Computed values

Sn2GePb2 (space group R-3m) / MS2 / density of states within about 0.2 eV of the Fermi level 0.194 states/eV per atom
LaSc2LuO6 (space group P3m1) / r2SCAN / static dielectric constant 24
ordered PbSe0.5Te0.5 (space group R-3m), under biaxial strain of +3% in the (0001) plane / optB88-vdW / calculated smallest direct gap 0.702 eV [measured: unstrained PbSe0.5Te0.5 (alloy, Fm-3m): band gap 0.3 eV (300 K, optical gap)]
Cs4AgI3 (space group Cmmm) / MACE-MPA-0 (machine-learned potential) / volume 59 Å³ per atom
SrAg2Se2 (space group P-3m1) / r2SCAN / lowest optical phonon at the zone centre (negative if imaginary) 50.76 cm⁻¹
ordered AlP0.4As0.6 (space group Imm2) / r2SCAN / hole mass (harmonic mean over directions) 0.358 m_e
YZr2N3 (space group I4/mmm), under biaxial strain of -0.5% in the (001) plane / r2SCAN+SOC / volume 13 Å³ per atom
Sc2IrCu (space group Fm-3m), +1.6% biaxial strain in the (110) plane / PBEsol / volume 17 Å³ per atom
ordered MgTe0.5Se0.5 (space group P4/nmm), superlattice, 4/4 stacking / r2SCAN / density 4.513 g/cm³ / mean distance to the nearest neighbour 2.743 Å / lattice constant a 4.059 Å / lattice constant c 22.80 Å / mean distance from Se to its 6 nearest neighbours 2.804 Å / mean distance from Te to its 6 nearest neighbours 2.925 Å
CuPN2 (space group I-42d), +0.75% uniaxial strain along [110] / PET-OMat-S (machine-learned potential) / mean lattice thermal conductivity at 300 K 9.414 W/(m K) / lattice thermal conductivity across the c axis at 300 K 8.025 W/(m K) / lattice thermal conductivity along the c axis at 300 K 12.19 W/(m K) / mean lattice thermal conductivity at 300 K with a single isotope of each element 9.442 W/(m K)
IrSnTe4 (space group C2/m) / PET-OMAD-S (machine-learned potential) / lowest optical phonon at the zone centre (negative if imaginary) 51.90 cm⁻¹
SnSi4GeC4 (space group Cm) / HSE06 / formation energy 0.2 eV per atom